Calculated properties

[r2SCAN+D3(BJ)] C14H16P2S6 in P-1, pressurized to 4 GPa: volume per atom = 9.7 Å^3/atom
[DFT-r2SCAN] Pd5P in C2/m: volume per atom = 14.8 Å^3/atom
[SevenNet-l3i5 (machine-learned potential)] Gd2CN2O2 in P-3m1, under biaxial strain of -1.6% in the (0001) plane: volume per atom = 14.5 Å^3/atom
[PET-MAD-S 1.6 (machine-learned potential)] Sc4ZrN5 in I4/m, under biaxial strain of +0.5% in the (100) plane: volume per atom = 11.5 Å^3/atom
[DFT-r2SCAN] columbium, uniaxial [001] strain of -3%: volume per atom = 17.9 Å^3/atom [lab value: unstrained Nb (Im-3m): volume = 17.98 Å³/atom (diffraction)]
[DFT-PBEsol] Mo2Ni7 in C2/m (remark: doubtful: it relaxed to a cell whose proportions differ from the given one's by over 8%): volume per atom = 11.3 Å^3/atom
[DFT-r2SCAN] Al2SbAsS6Se2 in P1: volume per atom = 26.4 Å^3/atom
[DFT-r2SCAN] Pt3PdFe4 in P4mm: volume per atom = 13.8 Å^3/atom
[DFT-HSE06] wurtz-kesterite CZSiS, uniaxial [100] strain of -0.5%: volume per atom = 18.3 Å^3/atom [lab value: unstrained Cu2ZnSiS4 (Pmn21): volume = 18.26 Å³/atom (296 K, diffraction)]
[DFT-PBEsol] C3H9Br2IS in C2/c: volume per atom = 15.3 Å^3/atom [lab value: volume = 15.46 Å³/atom (293 K, diffraction)]
[M06-SX] Sr2CdH6 in P-3m1: volume per atom = 12.9 Å^3/atom
[SevenNet-l3i5 (machine-learned potential)] delafossite silver aluminium oxide in R-3m: volume per atom = 11.4 Å^3/atom [lab value: AgAlO2 (P63/mmc): volume = 11.09 Å³/atom (diffraction)]
[r2SCAN+D3(BJ)-ATM] Y5O in R-3m: volume per atom = 26.4 Å^3/atom
[DFT-HSE06] AgCu3Al3 in I4mm: volume per atom = 14.0 Å^3/atom
[DFT-PBEsol] K2Cd2STeSe in Cm, under biaxial strain of +0.75% in the (001) plane: volume per atom = 31.1 Å^3/atom
[MACE-MPA-0 (machine-learned potential)] Mn2Pd3Au3 in Pmmm: volume per atom = 16.2 Å^3/atom
[mBEEF] WRh3 in P63/mmc: volume per atom = 13.7 Å^3/atom [lab value: volume = 14.00 Å³/atom (diffraction)]
[rVV10] C2H6Zn in P21/c (remark: doubtful: two programs disagree under rVV10): volume per atom = 9.7 Å^3/atom
[DFT-r2SCAN] NbMnRhAl in F-43m: volume per atom = 13.9 Å^3/atom
[r2SCAN+rVV10] MgPd3 in P63/mmc: volume per atom = 15.1 Å^3/atom
[SOGGA] AlB6As7 in R3: volume per atom = 14.7 Å^3/atom
[SevenNet-l3i5+D3(BJ) (machine-learned potential)] C2Cl4N3P in Cmcm, pressurized to 1 GPa: volume per atom = 18.3 Å^3/atom
[DFT-PBEsol] CsAu in Pm-3m, at 4 GPa: volume per atom = 30.6 Å^3/atom [lab value: CsAu (Pm-3m) at ambient pressure: volume = 38.60 Å³/atom (293 K, diffraction)]
[MACE-MPA-0 (machine-learned potential)] Ge6Se5 in C2/m: volume per atom = 24.4 Å^3/atom